Q: What does r2SCAN+rVV10 give for Sr2ScO3F (P4/nmm, tetragonal)?
A: The formation energy is -3.62 eV per atom.

Task: estimate the r2SCAN+U result for Cr2NCl3 (P2_1/m, monoclinic).
Answer: formation energy -0.93 eV per atom

Task: estimate the r2SCAN+rVV10 result for Na2CuPdCl6 (P2_1/m, monoclinic).
Answer: formation energy -1.28 eV per atom

Q: What does r2SCAN+rVV10 give for CsCu2As (Fd-3m)?
A: The formation energy is -0.04 eV per atom.

Task: estimate the r2SCAN+U+rVV10 result for MnPd2Cl6 (P-31m, trigonal).
Answer: formation energy -0.92 eV per atom

Q: What does r²SCAN give for hexagonal BaZrSe3 (P6_3/mmc, hexagonal)?
A: The formation energy is -1.88 eV per atom.

Q: What does r²SCAN give for Pb2TiTcO6 (C2/m, monoclinic)?
A: The formation energy is -2.01 eV per atom.

Q: What does r2SCAN+rVV10 give for CsCaBi (P63/mmc)?
A: The formation energy is -0.70 eV per atom.

Q: What does r2SCAN+rVV10 give for HfZrI4 (P2_1/m, monoclinic)?
A: The formation energy is -0.95 eV per atom.

Task: estimate the r2SCAN+rVV10 result for In2Se3 (R3m, rhombohedral).
Answer: formation energy -0.68 eV per atom
Experimentally, it has a formation enthalpy of -275.8 kJ/mol (recommended value from an assessment of experiments).

Task: estimate the r2SCAN+U result for NaV2F6 (P312, trigonal).
Answer: formation energy -3.10 eV per atom

Q: What does PBE give for UMnC2 (Pnma)?
A: The formation energy is -0.14 eV per atom.

Task: estimate the HSE06 result for BaGeH3 (C2/m, monoclinic).
Answer: formation energy -0.25 eV per atom

Q: What does PBE give for BaU2Te6 (Amm2, orthorhombic)?
A: The formation energy is -0.85 eV per atom.

Task: estimate the r2SCAN+rVV10 result for Cs2PdF4 (I4/mmm, tetragonal).
Answer: formation energy -2.40 eV per atom

Task: estimate the r2SCANh result for LiSc2NbO6 (R3, rhombohedral).
Answer: formation energy -3.33 eV per atom

Q: What does r2SCAN+rVV10 give for Pb2O(SO4) (C2/m, monoclinic)?
A: The formation energy is -1.57 eV per atom.
Measurements on it find a formation enthalpy of -1182 kJ/mol, or -1.5313 eV/atom (298 K).

Q: What does r²SCAN give for YNi2Ga3 (P6/mmm)?
A: The formation energy is -0.60 eV per atom.

Task: estimate the r2SCAN+U result for VO(PO4) (P4/n, tetragonal).
Answer: formation energy -2.40 eV per atom
Experiment gives VO(PO4) (phase not stated) a formation enthalpy of -1658.5 kJ/mol (298 K).

Task: estimate the r2SCAN+rVV10 result for Fe2As (P4/nmm, tetragonal).
Answer: formation energy -0.04 eV per atom

Q: What does r²SCAN give for LaAgPb (P6_3mc, hexagonal)?
A: The formation energy is -0.62 eV per atom.

Task: estimate the r²SCAN result for TlSnS2 (C2/m, monoclinic).
Answer: formation energy -0.44 eV per atom

Q: What does r²SCAN give for ZrNi4Zn (F-43m, cubic)?
A: The formation energy is -0.40 eV per atom.

Q: What does r²SCAN give for Ni3In2S2 shandite?
A: The formation energy is -0.49 eV per atom.